## triclinic ZrAs2Se5 [No. 2]
the learned potential PET-MAD, at its own relaxed structure and not DFT's results
V0 (MLIP-relaxed structure): 27.79 Å³ per atom
ML-potential energy of formation for structures optimised with the same potential: -0.671 eV per atom
machine-learned force field energy above the hull of competing phases at MLFF-optimised geometries: 11 meV/atom

## SrMnGeO5 [P212121]
r2SCAN+U results
formation energy: -2.33 eV per atom

## MnP-type NiSi [No. 62]
r2SCAN results
B0: 181 GPa
measured: bulk modulus 165 GPa (powder, 300 K, synchrotron X-ray diffraction in a diamond anvil cell)

## rhombohedral sodium iron oxide (NaFeO2) [No. 146]
r2SCAN results
net magnetization: 0.00 μB per atom
measured: NaFeO2 (R-3m): saturation moment per atom 1.25 μB (in a saturating field, pulsed-field magnetization to 25 T)

## tetragonal lanthanum nickel antimonide (La4NiSb5) [No. 115]
r2SCAN+rVV10 results
volume: 30.4 Å³ per atom

## TiMoFeRu3GaGe [P4/nmm], double counting: fixed, bands: pbesol, kelvin: 600
PBEsol+DMFT at 600 K with a fixed double counting results
DMFT magnetic-ion character of the band-edge states (lesser of the two edge values, 0 if there is no gap or a broad band defines it): 0.00 %

## tetragonal iron nickel germanide (FeNi5Ge2) [No. 141]
r2SCAN results
calculated electronic band gap: 0.00 eV

## hexagonal titanium tantalum boride (TiTaB4) [No. 191]
r2SCAN results
net magnetization: 0.00 μB per atom